DFT results

## Si6GeSn5 (P3m1), -3% biaxial strain in the (0001) plane
PBE results
unit cell dimension a: 4.089 angstrom
c lattice constant: 21.15 angstrom
crystallographic density Dx: 4.525 g/cm^3
nearest-neighbor distance averaged over all atoms: 2.474 angstrom
distance from tin to the closest atom in its first coordination shell: 2.554 angstrom
d_max from Sn to its first coordination shell: 2.851 angstrom

## Ge₅SiN₈ (Pm), (100) biaxial strain, ε = -2%
PBEsol results
unit cell dimension a: 8.035 angstrom
unit-cell parameter b: 2.993 angstrom
c lattice constant: 7.828 angstrom
crystallographic density Dx: 5.074 g/cm^3
nearest-neighbor distance averaged over all atoms: 1.792 angstrom
distance from nitrogen to the closest atom in its first coordination shell: 1.730 angstrom

## Ta₅V₂C₆Si (R3m)
r²SCAN results
unit cell dimension a: 3.106 angstrom
c lattice constant: 57.31 angstrom
crystallographic density Dx: 11.51 g/cm^3
nearest-neighbor distance averaged over all atoms: 2.194 angstrom
distance from silicon to the closest atom in its first coordination shell: 2.750 angstrom
d_max from Si to its first coordination shell: 3.106 angstrom

## SnSi₃ (P3m1), ε_[11-20] = -1.6%, uniaxial
LDA results
unit cell dimension a: 3.993 angstrom
c lattice constant: 6.642 angstrom
crystallographic density Dx: 3.714 g/cm^3
nearest-neighbor distance averaged over all atoms: 2.398 angstrom
distance from silicon to the closest atom in its first coordination shell: 2.347 angstrom
d_max from Si to its first coordination shell: 2.577 angstrom

## Ru₂Br₃I₃ (Amm2), (100) biaxial strain, ε = +2.4%
PBE+D3(BJ) results
unit cell dimension a: 5.946 angstrom
unit-cell parameter b: 11.75 angstrom
c lattice constant: 6.829 angstrom
crystallographic density Dx: 5.724 g/cm^3
nearest-neighbor distance averaged over all atoms: 2.582 angstrom
distance from ruthenium to the closest atom in its first coordination shell: 2.539 angstrom

## ErNiSn₄ (Cmmm)
PBE results
unit cell dimension a: 4.401 angstrom
unit-cell parameter b: 28.48 angstrom
c lattice constant: 4.480 angstrom

## Au₃In₂Ag (C2/m), at 4 GPa
r²SCAN results
unit cell dimension a: 8.925 angstrom
unit-cell parameter b: 5.199 angstrom
c lattice constant: 5.670 angstrom
crystallographic density Dx: 13.73 g/cm^3
nearest-neighbor distance averaged over all atoms: 2.791 angstrom
distance from gold to the closest atom in its first coordination shell: 2.769 angstrom

## InGaS₂ (P-6m2)
PBE+D3(BJ) results
unit cell dimension a: 3.727 angstrom
c lattice constant: 15.84 angstrom
crystallographic density Dx: 4.333 g/cm^3
nearest-neighbor distance averaged over all atoms: 2.441 angstrom
distance from indium to the closest atom in its first coordination shell: 2.500 angstrom
d_max from In to its first coordination shell: 2.787 angstrom

## WMo3SeTe7 (Pm), +0.8% biaxial strain in the (001) plane
r2SCAN+D3(BJ) results
unit cell dimension a: 6.290 angstrom
unit-cell parameter b: 3.495 angstrom
c lattice constant: 13.80 angstrom
crystallographic density Dx: 7.908 g/cm^3
nearest-neighbor distance averaged over all atoms: 2.713 angstrom
distance from tellurium to the closest atom in its first coordination shell: 2.697 angstrom

## LiLaPbP2 (Pmmm)
PBE results
unit cell dimension a: 4.080 angstrom
unit-cell parameter b: 4.176 angstrom
c lattice constant: 6.509 angstrom
crystallographic density Dx: 6.214 g/cm^3
nearest-neighbor distance averaged over all atoms: 2.703 angstrom
distance from lanthanum to the closest atom in its first coordination shell: 3.133 angstrom

## SnSi₇ (Amm2), (001) biaxial strain, ε = +2%
r²SCAN results
unit cell dimension a: 4.022 angstrom
unit-cell parameter b: 8.055 angstrom
c lattice constant: 11.00 angstrom
crystallographic density Dx: 2.938 g/cm^3
nearest-neighbor distance averaged over all atoms: 2.399 angstrom
distance from tin to the closest atom in its first coordination shell: 2.523 angstrom

## PtPdSi₂ (Pmn2₁)
PBE results
unit cell dimension a: 3.560 angstrom
unit-cell parameter b: 5.634 angstrom
c lattice constant: 6.066 angstrom
crystallographic density Dx: 9.761 g/cm^3
nearest-neighbor distance averaged over all atoms: 2.447 angstrom
distance from silicon to the closest atom in its first coordination shell: 2.437 angstrom

## orthorhombic SrZrO₃ (Pnma)
PBEsol results
unit cell dimension a: 5.816 angstrom
unit-cell parameter b: 8.163 angstrom
c lattice constant: 5.758 angstrom
crystallographic density Dx: 5.512 g/cm^3
nearest-neighbor distance averaged over all atoms: 2.173 angstrom
distance from oxygen to the closest atom in its first coordination shell: 2.093 angstrom
observed: a = 5.821, b = 8.208, c = 5.801 Å (orthorhombic perovskite, Pnma setting, powder XRD, on the paper's own axes), density = 5.48 g/cm³

## Ga₆PAs₂Sb₃ (Pm), ε_[001] = +0.75%, uniaxial
PBE results
unit cell dimension a: 5.901 angstrom
unit-cell parameter b: 4.204 angstrom
c lattice constant: 12.74 angstrom
crystallographic density Dx: 5.069 g/cm^3
nearest-neighbor distance averaged over all atoms: 2.516 angstrom
distance from arsenic to the closest atom in its first coordination shell: 2.482 angstrom

## Nb (Fm-3m)
PBE results
unit cell dimension a: 4.214 angstrom
crystallographic density Dx: 8.248 g/cm^3
nearest-neighbor distance averaged over all atoms: 2.980 angstrom
observed: Nb (cubic, Im-3m): density = 8.57 g/cm³ (298 K)

## V2TaNbO8 (C222)
PBE results
unit cell dimension a: 5.508 angstrom
unit-cell parameter b: 9.837 angstrom
c lattice constant: 5.508 angstrom
crystallographic density Dx: 5.605 g/cm^3
nearest-neighbor distance averaged over all atoms: 1.990 angstrom
distance from oxygen to the closest atom in its first coordination shell: 1.982 angstrom